First-principles data

AgCuZnGeTe4 (I-4) by r2SCAN => volume 28.8 Å3/atom
Ba<sub>5</sub>Sb<sub>2</sub>O<sub>2</sub> (P4/mmm, #123) by r2SCAN+rVV10 => volume 33.1 Å3/atom
diphosphorus triselenide (C2/m, #12) by r2SCAN+rVV10 => volume 22.8 Å3/atom
Cr<sub>3</sub>CAs (Cmcm, #63) by r2SCAN => volume 12.6 Å3/atom
β1-Cu<sub>3</sub>Al by r2SCAN => volume 12.1 Å3/atom
niobium indium carbide MAX phase by r2SCAN => volume 15.8 Å3/atom
Li<sub>3</sub>SrCuN<sub>2</sub> (Imma, #74) by r2SCAN => volume 13.7 Å3/atom
MnAu<sub>7</sub> (I4/mmm, #139) by r2SCAN => volume 17.3 Å3/atom
TaMnIr<sub>2</sub> (P4/mmm, #123) by r2SCAN => volume 14.8 Å3/atom
TiW<sub>7</sub> (P4/mmm, #123) by r2SCAN => volume 15.8 Å3/atom
Al<sub>4</sub>SiO<sub>8</sub> (P2<sub>1</sub>, #4) by r2SCAN => volume 10.8 Å3/atom
barium zinc oxysulfide (Cmcm, #63) by r2SCAN => volume 19.5 Å3/atom; vs experiment: volume 19.47 Å³/atom (240 K, diffraction)
Th<sub>4</sub>CS<sub>3</sub> (Cmmm, #65) by r2SCAN => volume 22.6 Å3/atom
ScRh<sub>2</sub>Pb (Fm-3m, #225) by r2SCAN => volume 17.2 Å3/atom
BaFe<sub>2</sub>(P<sub>2</sub>O<sub>7</sub>)<sub>2</sub> (P-1, #2) by r2SCAN+U => volume 13.5 Å3/atom; vs experiment: volume 13.36 Å³/atom (295 K, diffraction)
KCuZnTe<sub>2</sub> (I-4m2, #119) by r2SCAN+rVV10 => volume 26.5 Å3/atom